DFT results

In<sub>2</sub>ZnTeS<sub>3</sub> in P1 by r²SCAN+rVV10 => volume 26.2 Å3/atom
C2H3CuN4S in P21/c by r²SCAN+rVV10 => volume 10.2 Å3/atom; vs experimental value: volume = 10.87 Å³/atom (293 K, diffraction)
AgB2O4 in I-42d by DFT (r2SCAN) => volume 9.8 Å3/atom
TlCdAg<sub>2</sub>Mg<sub>2</sub>Sc<sub>2</sub> in P-4m2 by DFT (r2SCAN) => volume 20.2 Å3/atom
SnHfSrRaO<sub>6</sub> in F-43m by DFT (r2SCAN) => volume 14.2 Å3/atom
Sr2Cu4GeSb3 in P-4m2 by DFT (r2SCAN) => volume 21.4 Å3/atom
CrCu<sub>2</sub>Na<sub>2</sub>Te<sub>4</sub> in C2/m by DFT (r2SCAN) => volume 24.6 Å3/atom
AlMn<sub>3</sub>Ti<sub>4</sub> in P4/mmm by DFT (r2SCAN) => volume 14.2 Å3/atom
Zn<sub>3</sub>ZrY in Cmcm by DFT (r2SCAN) => volume 19.4 Å3/atom
Li3CePa2Se6 in C2/m by DFT (r2SCAN) => volume 24.2 Å3/atom
C3H5NO2SZn in P212121 by r²SCAN+rVV10 => volume 9.3 Å3/atom; vs experimental value: volume = 9.63 Å³/atom (150 K, diffraction)
Tl<sub>3</sub>Rb<sub>5</sub>O in Cmcm by DFT (r2SCAN) => volume 37.8 Å3/atom; vs experimental value: volume = 36.78 Å³/atom (273 K, diffraction)